Compound	Symmetry	System	Theory	Remark	Result	expt.
Ba3CaH2S3	P4/mmm	-	r2SCAN meta-GGA	-	shear modulus 27 GPa; Young's modulus 67 GPa	-
Mo7La8O24	P-1	-	r2SCAN+U	-	magnetic moment 0.0 μB/atom	-
copper monotelluride (CuTe)	R-3m	(10-11)-oriented surface	r2SCAN+D4	-	work function 4.9 eV	-
Na2GeO3	P31	(10-10) surface	DFT (PBEsol)	-	surface energy 0.5 J/m2	-
bismuth antimonide (BiSb)	R3m	-	r2SCAN+rVV10	-	shear modulus 22 GPa; Young's modulus 56 GPa	-
Ba8AcZn3Ta6O27	P-31m	neutral O vacancy, O-rich	r2SCAN meta-GGA	-	formation energy 5.8 eV	-
AcB6	Cmmm	-	r2SCAN meta-GGA	-	density 4.93 g/cm³; energy above competing phases 760 meV/atom; cohesive energy 5.66 eV/atom; states at Fermi level 0.25 per eV per atom	-
GaTi2Nb3O13	P2/m	-	HSE06 hybrid DFT	-	theoretical least direct gap 3.87 eV	-
GaPbF5 (100) surface	P2_12_12_1	-	r2SCAN meta-GGA	-	ionization potential 8.2 eV	-
InMo4B4 (001) surface	Immm	-	r2SCAN meta-GGA	-	work function 4.5 eV	-
Cu2RbI3	Pnma	-	r2SCAN+rVV10	-	density 4.99 g/cm³; energy above competing phases 5 meV/atom; cohesive energy 2.94 eV/atom	-
Ba2CaB6O12	R-3	-	r2SCAN meta-GGA	-	bulk modulus 56 GPa	-
Rh2CaO4	Pnma	-	HSE06 hybrid DFT	-	volume 11 Å³/atom	volume = 10.48 Å³/atom (diffraction)
Ga6InCu4Ni4Nb (110) surface	P-43m	-	r2SCAN meta-GGA	on the NbNi2Cu2InGa2 side of (110), C next to Nb, H to Nb and Ni	barrier to splitting gaseous CH4 in r2SCAN 0.28 eV; barrier to splitting adsorbed CH4 in r2SCAN 0.64 eV; transition-state energy for splitting CH4 in r2SCAN 0.28 eV	-
Al16Gd12La4O47	Pm	-	r2SCAN meta-GGA	-	density 7.17 g/cm³; energy above competing phases 28 meV/atom; cohesive energy 6.76 eV/atom	-
MgBiSbO6	P312	-	HSE06 hybrid DFT	-	volume 12 Å³/atom	-